## TiPt2, (010)-oriented slab, thickness ~8 Å, Ag replacing the outermost Pt atoms
DFT (PBEsol) results
work function Φ: 4.26 eV

## La8As3PS4 (space group R-3m), tellurium dopant on a sulfur site (site 2 of 2), site fraction 1/8
DFT (PBEsol) results
ΔE_sub: 1.59 eV

## MgCdS2 (space group Pmmn), (010)-oriented surface, slab thickness = 10.6 Å
DFT (PBEsol) results
CBM depth below vacuum: 3.98 eV

## Ti2In5 (space group P4/mbm), (100)-oriented surface, slab thickness = 5.0 Å
v2-sregTM results
calculated bandgap: 0.00 eV
experiment: bulk Ti2In5 (P4/mbm): band gap 0 eV (metallic, no gap)